Computed values

- infinite-layer NiLaO₂, at 10 GPa: HSEsol computed band gap 0.00 eV
- Ti₂Br₃ClI₂ (Pm, No. 6), +1.5% shear strain between [001] and [010]: r²SCAN+D3(BJ) computed band gap 0.38 eV
- Co₃SiGe₂ (P3̄m1, No. 164): PBEsol computed band gap 0.00 eV
- GaAgMg₂Te₃Se (Cm, No. 8), Cm order with 67% unlike pairs: r2SCAN computed band gap 1.73 eV
- SnAuCo₂ (P4/mmm, No. 123), -2% biaxial strain in the (100) plane: LDA (VWN) computed band gap 0.00 eV
- USi3 (Pm-3m), +1.5% biaxial strain in the (001) plane: HSE06 computed band gap 0.00 eV; vs experiment: unstrained USi3 (cubic, Pm-3m): band gap = 0 eV (metallic, no gap)
- As4Te5 (P21/m), at 1 GPa: HSE06+D3 computed band gap 1.13 eV
- Ag, -0.75% biaxial strain in the (111) plane: HSE06 computed band gap 0.00 eV; vs experiment: unstrained Ag (Fm-3m): band gap = 0 eV (a metal, no gap)
- Sc6Ag2Ga3Sn (I4mm): LDA computed band gap 0.00 eV
- V₅Ti (P3̄m1, No. 164): vdW-DF2 computed band gap 0.00 eV
- Li9NS3 (Pm-3m): HSE06 computed band gap 3.51 eV
- C₂H₄N₂Se₂ (P2₁/c, No. 14): HSE06+D3 computed band gap 2.64 eV
- gray As (R3̄m, No. 166): B3PW91 computed band gap 0.00 eV; vs experiment: As (Cmce): band gap = 0.29 eV (quoted from a scanning tunnelling study)
- Nb₃Ta₄ (P6/mmm, No. 191), on the lattice of Ta4V3: PBEsol computed band gap 0.00 eV
- Al₂MgSe₄ (Ima2, No. 46), Ima2 order: B1WC computed band gap 2.48 eV
- SrTaNO2 (Ima2), -3% biaxial strain in the (001) plane: HSE06 computed band gap 1.83 eV; vs experiment: unstrained SrTaNO2 (I4/mcm): band gap = 2.1 eV